SnSe2 (space group I-42d, No. 122) was studied in DFT (PBEsol) (remark: doubtful: it relaxed to a cell whose proportions differ from the given one's by over 8%), where its formation energy per atom equals -0.27 eV per atom. Experimentally, SnSe2 (P-3m1) has a formation enthalpy of -120 kJ/mol (298 K, thermochemical tables).
Within PET-OMAD-S (machine-learned potential), ordered Ba0.5Ca0.5AuAs0.25P0.75 (space group Cm, No. 8) is found to have a formation energy per atom of -0.91 eV per atom.
CdLa2 (space group Cmcm) was studied in rev-vdW-DF2, where its formation energy per atom equals -0.23 eV per atom.
Within DFT (r2SCAN), Ga2B5N6P (space group R3m) is found to have a formation energy per atom of -0.53 eV per atom.
ordered YIn0.5Ga0.5N2 (space group Amm2, No. 38) was studied in DFT (PBEsol), where its formation energy per atom equals -0.83 eV per atom.
Within r²SCAN-L, PdCu4As (space group F-43m, No. 216) is found to have a formation energy per atom of 0.10 eV per atom.
TiMo3CN3 (space group P3m1, No. 156) was studied in hybrid DFT (HSE06) (remark: doubtful: it includes the strain energy of another functional's geometry), where its formation energy per atom equals -0.63 eV per atom.
MnGe2SeTe2 (space group P3m1) was studied in rVV10 (remark: not the ground state), where its formation energy per atom equals -0.11 eV per atom.